Calculated properties

ordered Sn$_{0.0625}$Ge$_{0.75}$Si$_{0.1875}$ in P3m1, trigonal, -1.5% biaxial strain in the (0001) plane by HISS -> calculated smallest direct gap 0.717 eV, energy relative to the unstrained cell 6.657 meV/atom, mean in-plane stress, positive in tension -3.292 GPa
ordered Ga$_{0.4}$Al$_{0.6}$As in Cm, monoclinic by HISS+SOC -> calculated smallest direct gap 2.535 eV
As$_{4}$S$_{3}$O in P1, triclinic, +3% biaxial strain in the (001) plane by HSE06+D3(BJ) -> calculated smallest direct gap 0.986 eV, energy relative to the unstrained cell 10.38 meV/atom, mean in-plane stress, positive in tension 2.544 GPa
RbZn$_{2}$BO$_{3}$Cl$_{2}$ in R32, rhombohedral, at 6 GPa by DD-RSH-CAM+SOC -> calculated smallest direct gap 7.899 eV
Ga$_{3}$BP$_{4}$ in P$\bar{4}$m2, tetragonal by r2SCAN -> calculated smallest direct gap 0.916 eV
Cd2ZnS3 in P3m1 by HSE06 -> calculated smallest direct gap 2.316 eV
HfZrTiS6 in P312, using the HfZrTiSe6 cell parameters by r²SCAN+D3(BJ) -> calculated smallest direct gap 1.340 eV
PtS$_{6}$F$_{2}$ in C2/m, monoclinic, on the lattice of NiS6F2 by HSE06 -> calculated smallest direct gap 2.764 eV
YOF (yttrium oxyfluoride) in P4/nmm, tetragonal by HISS -> calculated smallest direct gap 5.209 eV [measured: YOF (R-3m): band gap = 7.2 eV (powder)]
BiLi2Rb in Fm-3m by r²SCAN+D3(BJ) -> calculated smallest direct gap 1.272 eV
Ag$_{2}$In$_{2}$S$_{3}$Se in C2, monoclinic by r²SCANh -> calculated smallest direct gap 1.344 eV
In$_{5}$AlP$_{6}$ in Pmm2, orthorhombic by MGGAC -> calculated smallest direct gap 2.070 eV